First-principles data

InSBr (space group P3m1); rev-vdW-DF2 (remark: without LO-TO splitting); top optical phonon 269 cm-1
Al2P (space group C2/m, #12); DFT-HSE06; computed band gap 0.0 eV
CaInSnH (space group P3m1, #156); DFT-PBEsol (remark: without LO-TO splitting); top optical phonon 1163 cm-1
A15 Nb3In, biaxial ε_∥ = -1%, (110) plane; DFT (LDA); volume 18 Å³/atom; vs measured: unstrained Nb3In (Pm-3n): volume 18.64 Å³/atom (diffraction)
MoAl5 (space group P-62m, #189); DFT-PBEsol; resistivity times mean free path, ρλ (in the basal plane) 16.21 10⁻¹⁶ Ω m²; resistivity times mean free path, ρλ (along c) 9.145 10⁻¹⁶ Ω m²; Poisson's ratio (Hill average) 0.311; longitudinal speed of sound in a polycrystal 6.747 km/s; transverse speed of sound in a polycrystal 3.535 km/s; elastic Debye temperature 474.1 K
ordered NiS0.5Te0.5 (space group P-4m2, #115), fixed Cu2STe cell; DFT-r2SCAN; mean distance to the nearest neighbour 2.305 Å; mean distance from the Ni site to its 2 nearest neighbours 2.221 Å
TiRuCu (space group I4mm, #107); PET-MAD-S 1.6 (machine-learned potential); bulk modulus 161 GPa
Hf2ZrTi3N6 (space group C2/m, #12), under 9 GPa pressure; HSEsol+SOC; computed band gap 0.0 eV
Sc4CB (space group P2/m, #10); DFT-r2SCAN; density 2.932 g/cm³; mean distance to the nearest neighbour 2.299 Å; lattice constant a 5.776 Å; lattice constant b 3.294 Å; lattice constant c 6.057 Å; β of the conventional cell 94.99 °
ordered MgS0.75Te0.25 (space group R3m, #160); PET-OMAD-S (machine-learned potential); lowest optical phonon at the zone centre (negative if imaginary) 37.93 cm⁻¹
WSe3 (space group Pm-3m, #221); DFT-PBEsol; volume 29 Å³/atom
Sn3Te (space group P4/mmm, #123); DFT-r2SCAN; volume 30 Å³/atom
TiNbMo (space group Imma, #74); DFT-PBEsol; longitudinal speed of sound in a polycrystal 5.789 km/s; transverse speed of sound in a polycrystal 2.755 km/s; elastic Debye temperature 356.9 K
Ba2PSbO6 (space group Fm-3m); DFT (LDA); energy of formation -2.6 eV/atom
Rb2PdH2 (space group I4/mmm, #139); DFT-PBEsol (remark: doubtful); mean electronic relative permittivity 5.468; long-wavelength refractive index (mean over directions) 2.338
RbK3Zn2Se4 (space group Cm); BLYP; computed smallest direct gap 2.229 eV